First-principles data

WSi2 in P4/mmm was studied in PBEsol, where its atomic volume equals 15.7 A^3/atom. When WSi2 (I4/mmm) is measured, the volume is 13.48 Å³/atom (diffraction).
tetragonal Sb in P4/mmm was studied in PBE, where its electronic DOS in a window of about ±0.4 eV centered on the Fermi energy equals 0.510 states/eV per atom.
Within PBEsol, hexagonal SrNi2Ag3 in P6/mmm (-1% biaxial strain in the (0001) plane) is found to have an atomic volume of 17.7 A^3/atom.
Within r2SCAN, hexagonal Ca3FeN3 in P63/m (+1% biaxial strain in the (0001) plane) is found to have a magnetic moment per atom of 0.00 Bohr magnetons per atom.
A sheet of AlS (on the lattice of AlSe) was studied in r2SCAN, where its ionization energy equals 5.51 eV.
Within PBE, trigonal GeSi2C2Sn in P3m1 is found to have an electronic DOS in a window of about ±0.4 eV centered on the Fermi energy of 0.131 states/eV per atom.
Within PET-OMat-S (machine-learned potential), hexagonal Ni2Cu3Co3 in P-6m2 is found to have an elastic stiffness constant C44 of 27.14 GPa.
monoclinic ordered Hf0.25Ti0.75N in C2/m (-2% biaxial strain in the (100) plane) was studied in PET-OMAD-S (machine-learned potential), where its ΔE vs. the undeformed cell equals 10.47 meV/atom and its average in-plane normal stress (+ tensile, − compressive) equals -8.647 GPa.
Within SevenNet-0 (machine-learned potential), IrIn6Si2O8 in Fm-3m is found to have a lowest optical-branch frequency at the BZ center (negative for an imaginary mode) of -25.37 cm-1.
Within rigid-ion Morse (force field), rhombohedral Sc2O3 in R-3c (-3% uniaxial strain along [1-100], other dimensions held) is found to have a lowest optical-branch frequency at the BZ center (negative for an imaginary mode) of 273.4 cm-1.
Within HSE06@PBE, CuAu-ordered GaP0.5As0.5 (+2% biaxial strain in the (100) plane, other dimensions held) is found to have a theoretical bandgap energy of 1.15 eV. As measured, unstrained GaP0.5As0.5 (alloy, F-43m) has a band gap of 2.0 eV (300 K).
cubic ordered Ta3Ge0.5Si0.5 in Pm-3 (-0.5% biaxial strain in the (110) plane) was studied in PBEsol, where its electronic DOS in a window of about ±0.2 eV centered on the Fermi energy equals 1.034 states/eV per atom, its ΔE vs. the undeformed cell equals 0.947 meV/atom and its average in-plane normal stress (+ tensile, − compressive) equals -1.649 GPa.
Within PBE, cubic ordered LiIn0.5Al0.5 in Fm-3m is found to have a lowest optical-branch frequency at the BZ center (negative for an imaginary mode) of 135.1 cm-1.
Within r2SCAN, orthorhombic AuAg2In3 in Amm2 is found to have a theoretical bandgap energy of 0.00 eV.
8H-SiC in P63mc (+1.5% uniaxial strain along [11-20], other dimensions held) was studied in GFN1-xTB (tight binding), where its effective mass of electrons equals 0.55 m0. When unstrained SiC (phase not stated) is measured, the electron mass is 0.6 m_e.
hexagonal W4Mo3N7 in P-6m2 (+2.4% biaxial strain in the (11-20) plane) was studied in PBEsol, where its electronic DOS in a window of about ±0.4 eV centered on the Fermi energy equals 0.565 states/eV per atom, its ΔE vs. the undeformed cell equals 27.15 meV/atom and its average in-plane normal stress (+ tensile, − compressive) equals 17.47 GPa.